Computed values

At the HSE06 level, TlLi2PO4 in I-42m shows a lattice parameter a of 5.270 Å, a length of lattice vector c of 7.279 Å, a density ρ of 5.145 g/cm^3, an average nearest-neighbor distance ⟨d_NN⟩ of 1.839 Å, a shortest center-to-vertex distance in the O coordination polyhedron of 1.549 Å and a first-shell O bond distance (max.) of 1.549 Å. At the r2SCAN+D3(BJ) level, Te2Se in Pnnm shows a density ρ of 5.599 g/cm^3, an average nearest-neighbor distance ⟨d_NN⟩ of 2.776 Å, a lattice parameter a of 5.055 Å, a length of lattice vector b of 9.855 Å, a length of lattice vector c of 3.979 Å and a minimum nearest-neighbour distance for Te of 2.745 Å. At the LDA level, Cu2Ti3 in I4/mmm shows a density of states within about 0.2 eV of the Fermi energy of 0.996 states/eV per atom. According to SOGGA11, In6AsPS4 in C2/m has a formation enthalpy of -0.36 eV/atom. At the r2SCAN-L level, Li2HfF6 in P-31m shows a volume of 10.7 A^3/atom. Experimentally, it has a volume of 11.06 Å³/atom (293 K, diffraction). According to PBEsol, Ga4SiO8 in C2/m (+4.5% biaxial strain in the (001) plane) has an E_strain of 42.70 meV/atom and a mean in-plane normal stress in the tension-positive convention of 13.92 GPa. At the HLE17 level, Hg2CdMg3Se6 in C2/m (remark: doubtful) shows a m_h* (harmonic average over directions) of 1.000 m₀. According to r2SCAN, B3P2Sb in Imm2 has a compression modulus of 144 GPa.